Calculated properties

Al [Fm-3m] (at 12 GPa) was studied in SevenNet-l3i5 (machine-learned potential), where its atomic volume equals 14.7 Å³ per atom. Experiment gives Al (Fm-3m) at ambient pressure a volume of 16.41 Å³/atom (diffraction). BaSnTi₂O₆ [Amm2] was studied in GGA-PBE, where its atomic volume equals 13.4 Å³ per atom. Within r²SCAN, Mo (molybdenum) is found to have an atomic volume of 15.7 Å³ per atom. As measured, it has a volume of 15.58 Å³/atom (diffraction). Within PET-MAD-S 1.6 (machine-learned potential), Li₂Ca₄ZnCd [R3̄m] (under biaxial strain of +1.5% in the (0001) plane) is found to have an atomic volume of 28.3 Å³ per atom. Within optB88-vdW, PbSn₃O₈ [Cmmm] is found to have an atomic volume of 12.9 Å³ per atom. AgSrAs [P4₂/mmc] was studied in PET-OMAD-S (machine-learned potential), where its atomic volume equals 30.8 Å³ per atom. In the lab, AgSrAs (P63/mmc) shows a volume of 24.55 Å³/atom (diffraction). HgO [F-43m] was studied in MACE-MPA-0 (machine-learned potential), where its atomic volume equals 18.7 Å³ per atom. Measurements on HgO (Imm2) find a volume of 16.13 Å³/atom (diffraction). Within PET-OMat-S (machine-learned potential), MnFeNi₂ [Imm2] (under biaxial strain of +1% in the (100) plane) is found to have an atomic volume of 11.2 Å³ per atom. Within GGA-PBE, GeSi₃ [R3m] (under biaxial strain of +1% in the (0001) plane) is found to have an atomic volume of 21.5 Å³ per atom. Ce₂Al₂GeSi [Imm2] (-2% strain applied along the [001] axis) was studied in GGA-PBE, where its atomic volume equals 21.8 Å³ per atom. MgAg₂Al [Fm3̄m] was studied in PET-OMAD-S (machine-learned potential), where its atomic volume equals 16.6 Å³ per atom. HfZr₂C₃ [I4/mmm] was studied in MACE-MPA-0 (machine-learned potential), where its atomic volume equals 13.0 Å³ per atom. Hf₃NbSe₈ [Pm3̄m] (at 4.5 GPa) was studied in CHGNet 0.3.0 (machine-learned potential), where its atomic volume equals 22.7 Å³ per atom. BiF₃ (bismuth(III) fluoride) [P6₃/mmc] was studied in GGA-PBEsol, where its atomic volume equals 12.8 Å³ per atom. Measurements on BiF3 (Fm-3m) find a volume of 12.09 Å³/atom (295 K, diffraction). In₂GaAlAs₄ [Pm] (under biaxial strain of -1% in the (001) plane) was studied in GGA-PBE, where its atomic volume equals 26.2 Å³ per atom. tetragonal PbTiO3 [P4mm] was studied in GGA-PBEsol, where its atomic volume equals 12.7 Å³ per atom. When PbTiO3 (P4mm) is measured, the volume is 12.68 Å³/atom (298 K, diffraction). Within LDA, GeSe (germanium(II) selenide) [P6₃/mmc] is found to have an atomic volume of 21.5 Å³ per atom. In the lab, GeSe (Pnma) shows a volume of 22.57 Å³/atom (diffraction). Ca₂AlTaO₆ [I4/m] (at 8 GPa) was studied in LDA, where its atomic volume equals 10.4 Å³ per atom. Within PET-OMat-S (machine-learned potential), rocksalt indium mononitride is found to have an atomic volume of 13.1 Å³ per atom. In the lab, InN (P63mc) shows a volume of 15.39 Å³/atom (diffraction). Within PBE+U, Ba₂FeO₃ [C2/c] is found to have an atomic volume of 18.0 Å³ per atom. AlB₃N₄ [Pmm2] was studied in GFN1-xTB (tight binding) (remark: doubtful: it relaxed to a cell whose proportions differ from the given one's by over 8%), where its atomic volume equals 11.5 Å³ per atom. RuPdGe2 [P21] was studied in GGA-PBE, where its atomic volume equals 15.4 Å³ per atom. Within PET-MAD-S 1.6 (machine-learned potential), TiCrP [P6̄2m] is found to have an atomic volume of 12.7 Å³ per atom. Experiment gives TiCrP (P-62m) a volume of 12.96 Å³/atom (diffraction). Within GGA-PBE, K₂SrGeI₆ [P4/mmm] (at 1.5 GPa) is found to have an atomic volume of 44.4 Å³ per atom. Within MACE-MPA-0 (machine-learned potential), CoNiCuAl₃ [Pm] is found to have an atomic volume of 12.2 Å³ per atom. Ru₃Rh [Pm3̄m] (under biaxial strain of +2% in the (110) plane) was studied in PET-MAD-S 1.6 (machine-learned potential), where its atomic volume equals 14.0 Å³ per atom. Within PET-MAD-S 1.6 (machine-learned potential), BaSrHf2O6 [P4/mmm] (+1.6% biaxial strain in the (001) plane) is found to have an atomic volume of 14.6 Å³ per atom. BiTe (bismuth monotelluride) [Fm3̄m] (under biaxial strain of +0.5% in the (110) plane) was studied in GFN1-xTB (tight binding), where its atomic volume equals 30.6 Å³ per atom. When unstrained BiTe (Fm-3m) is measured, the volume is 33.85 Å³/atom (diffraction). Within GGA-PBEsol, Nb₂Zr₂TiN₅ [R3̄m] is found to have an atomic volume of 10.7 Å³ per atom. GeTiO₄ [Cmmm] was studied in rigid-ion Morse (force field), where its atomic volume equals 9.9 Å³ per atom. WMoN2 [Imm2] (-1% uniaxial strain along [100]) was studied in GGA-PBE, where its atomic volume equals 10.2 Å³ per atom. NbWO4 [Cmmm] was studied in GGA-PBE, where its atomic volume equals 11.6 Å³ per atom.